[DFT (PBEsol)] CsMg3ZnPAs2 [Pmm2, no. 25]: computed smallest direct gap = 0.970 eV
[HSE06+D3] Bi4Te4SeS [P2/m, no. 10], -0.75% uniaxial strain along [010]: computed smallest direct gap = 0.750 eV, energy relative to the unstrained structure = 0.370 meV atom⁻¹, σ (uniaxial, tension positive) = -0.480 GPa
[HSE06 hybrid DFT] wurtzite cadmium(II) telluride [P6_3mc, no. 186], +1.5% shear strain between [0001] and [11-20]: computed smallest direct gap = 1.528 eV, orientationally averaged effective hole mass (harmonic average) = 0.263 m_0, energy relative to the unstrained structure = 0.305 meV atom⁻¹, shear stress component = 0.181 GPa [experiment: CdTe (P63mc): band gap = 1.47 eV (film, UV-Vis absorption); unstrained CdTe (F-43m): hole mass = 0.72 mₑ (of the heavy hole)]
[rVV10] C10H7Br2NO3S [P-1, no. 2]: computed smallest direct gap = 2.544 eV
[N12] Pb6SSe4Te [P3m1]: computed smallest direct gap = 0.480 eV
[SCAN] stannic sulfide, nanosheet: computed smallest direct gap = 2.187 eV
[TASK] Al4GaNP4 [Imm2, no. 44], -1% uniaxial strain along [001]: computed smallest direct gap = 1.431 eV
[OFR2] CsKH2Br4 [I422, no. 97]: computed smallest direct gap = 4.759 eV
[r2SCAN0] Cd5Be3S7Te [Cm, no. 8], -3% uniaxial strain along [010]: computed smallest direct gap = 3.108 eV
[DFT (PBEsol)] Cs2CdTe2 [Ibam, no. 72]: computed smallest direct gap = 2.008 eV
[revPBE0] Zn7MgSe7Te [P3m1, no. 156]: computed smallest direct gap = 2.234 eV
[DFT (PBEsol)] Mg4Ge3Se5Te2 [R3m, no. 160], -3% biaxial strain in the (0001) plane, other dimensions held: computed smallest direct gap = 0.902 eV
[TPSS] rhombohedral LaAlO3 [R-3c]: computed smallest direct gap = 4.154 eV [experiment: band gap = 5.6 eV (perovskite)]
[sX-LDA] CaPbAl2O5 [Cm, no. 8]: computed smallest direct gap = 3.086 eV, median photon energy of the optical transitions = 7.934 eV
[SCAN] MgLi2SiTe4 [I-42m, no. 121]: computed smallest direct gap = 1.829 eV
[r2SCAN meta-GGA] Hf3S5Se [Cm, no. 8]: computed smallest direct gap = 1.456 eV [experiment: Hf3S5Se (alloy, P-3m1): band gap = 1.73 eV (300 K, optical absorption edge)]
[HSEsol] SnGe4Se3Te2 [I4mm, no. 107]: computed smallest direct gap = 0.636 eV
[AM05] Na2H2Te [C2/c, no. 15]: computed smallest direct gap = 2.921 eV
[r2SCAN meta-GGA] Mg3Cd2Zn3O8 [Cm, no. 8], at 6 GPa: computed smallest direct gap = 1.044 eV
[WC] FrKScAgCl6 [F-43m, no. 216]: computed smallest direct gap = 3.314 eV
[r2SCAN meta-GGA] Zn4HgSeTe4 [P1, no. 1], +2.4% biaxial strain in the (001) plane, other dimensions held: computed smallest direct gap = 0.926 eV
[WC] CaBF5 [Pmn2_1, no. 31]: computed smallest direct gap = 7.808 eV
[HSE06 hybrid DFT] AgH [P63mc]: computed smallest direct gap = 2.855 eV
[DFT-LDA] epsilon-molybdic anhydride: computed smallest direct gap = 2.728 eV [experiment: MoO3 (orthorhombic alpha-MoO3, Pnma): smallest direct gap = 3.2 eV (nanostructure, diffuse reflectance spectroscopy)]